First-principles data

Bi<sub>2</sub>O<sub>5</sub>Sr<sub>2</sub> in #62; LDA; calculated smallest direct band-gap energy E<sub>g</sub>,dir 2.28 eV
2H-tungsten diselenide in #194; B3LYP (remark: it relaxed far from the starting structure); calculated smallest direct band-gap energy E<sub>g</sub>,dir 2.19 eV [experiment: smallest direct gap 1.62 eV (spectroscopic ellipsometry)]
delafossite CuLaO<sub>2</sub>; HSE06+D3; calculated smallest direct band-gap energy E<sub>g</sub>,dir 3.97 eV
cesium bismuth telluride in #12, lattice parameters and atomic positions from r2SCAN+rVV10; PBE0; calculated smallest direct band-gap energy E<sub>g</sub>,dir 1.27 eV [experiment: band gap 0.08 eV (approximate)]